[HSE06@PBE] Zn6SSe3Te2 [P3m1]: calculated smallest direct gap = 1.115 eV
[HSE06@PBE] SnSi2Ge3 [C222], -1% biaxial strain in the (001) plane: calculated smallest direct gap = 0.814 eV
[DFT (PBEsol)] cobalt aluminate spinel, on the lattice of CoFe2O4 (remark: doubtful): largest on-site spin moment = 2.321 μ_B [expt.: unstrained CoAl2O4 (spinel, Fd-3m): ordered moment = 1.9 μB (for Co, 3 K, neutron powder diffraction)]
[RPBE] NiCuAl [I4mm]: atomic volume = 12.5 A^3/atom